DFT results

PBEsol run on Cs2PbSe2O8 (R-3m), on the lattice of Rb2PbSe2O8 finished: lowest optical phonon at the zone centre (negative if imaginary) = -33.66 cm⁻¹, mean electronic relative permittivity = 3.604, long-wavelength refractive index (mean over directions) = 1.899, birefringence (extraordinary less ordinary index) = -0.062
r²SCAN run on IrPt2Al2 (P-3m1), at 5 GPa finished: lattice constant a = 4.076 Å, lattice constant c = 5.129 Å, density = 14.32 g/cm³, mean distance to the nearest neighbour = 2.497 Å, shortest distance from Al to its first shell of neighbours = 2.491 Å, longest distance from Al to its first shell of neighbours = 2.974 Å
DD-RSH-CAM run on Mg2SeTe (R-3m), +1% uniaxial strain along [1-100], other dimensions held finished: computed band gap = 1.17 eV
r²SCAN run on Ir5Ni (P4/mmm), -2% biaxial strain in the (110) plane finished: lowest optical phonon at the zone centre (negative if imaginary) = 81.49 cm⁻¹
r²SCAN run on AlCu (P21/m) finished: electron-phonon coupling constant λ = 0.307, electrons' mean free path at 300 K = 19.13 nm
HSEsol run on In2GaN2As (P3m1) finished: lowest optical phonon at the zone centre (negative if imaginary) = 60.17 cm⁻¹
PBEsol run on Zr2TaRu6In3 (Cmmm) finished: volume = 16.3 Å³/atom
r²SCAN run on NaAgF2 (P63/mmc) finished: median energy of the optical transitions = 9.720 eV
HSE06+BSE run on MgCN2 (P63/mmc), +0.75% shear strain between [1-100] and [11-20] finished: binding energy of the lowest direct exciton = 1.204 eV, refractive index at 589 nm with excitons = 1.897
PET-OMAD-S (machine-learned potential) run on Li3YAs2 (P-3m1) finished: elastic constant C44 = 45.76 GPa, Poisson's ratio (Hill average) = 0.174, longitudinal speed of sound in a polycrystal = 5.215 km/s, transverse speed of sound in a polycrystal = 3.277 km/s, elastic Debye temperature = 417.3 K
PET-OMat-S (machine-learned potential) run on ThSi2-type YSi2 (I41/amd) finished: volume = 19.3 Å³/atom [experimental value: YSi2 (P6/mmm): volume = 17.53 Å³/atom (diffraction)]
PBEsol run on alpha-PbO2-type SnO2 (Pbcn), +1.6% biaxial strain in the (001) plane finished: lowest optical phonon at the zone centre (negative if imaginary) = 135.2 cm⁻¹
PBEsol run on stannite Cu2ZnGeS4 (I-42m) finished: volume = 18.2 Å³/atom
PET-OMAD-S (machine-learned potential) run on Ir3PtSi4 (P4/mmm) finished: volume = 13.3 Å³/atom
HSE06 run on SrMgGa4 (P-6m2) finished: volume = 21.4 Å³/atom
HSE06 run on CdLa2 (Cmcm) finished: computed band gap = 0.00 eV
rev-vdW-DF2 run on LuZn3InO6 (R3m) finished: formation energy = -1.99 eV/atom
HSE12s run on PtAl4Si (P4/mmm) finished: elastic constant C33 = 166.7 GPa, elastic constant C44 = 92.21 GPa, Poisson's ratio (Hill average) = 0.269, longitudinal speed of sound in a polycrystal = 6.106 km/s, transverse speed of sound in a polycrystal = 3.431 km/s, elastic Debye temperature = 439.3 K
SOGGA run on Na2ScO6I (R-3) finished: bulk modulus = 127 GPa
SCAN+rVV10 run on ScSbNi2O6 (R3) (remark: not the ground state) finished: largest spin moment on one atom = 1.678 μB [experimental value: ordered moment = 1.72 μB (for Ni, 4 K, neutron powder diffraction)]
r²SCAN+SOC run on Ti2TaVC4 (R-3m) finished: formation energy = -0.88 eV/atom
HSE06 run on Cu2CaGeTe4 (I-42m) finished: formation energy = -0.53 eV/atom
r²SCAN run on CuIn2AsS2 (I-4m2) finished: density = 5.080 g/cm³, mean distance to the nearest neighbour = 2.446 Å, lattice constant a = 4.100 Å, lattice constant c = 16.81 Å, mean distance from the S site to its 4 nearest neighbours = 2.433 Å
N12 run on KZn2BO3Cl2 (R32) finished: lowest optical phonon at the zone centre (negative if imaginary) = 47.80 cm⁻¹, mean electronic relative permittivity = 2.357, long-wavelength refractive index (mean over directions) = 1.535, birefringence (extraordinary less ordinary index) = -0.003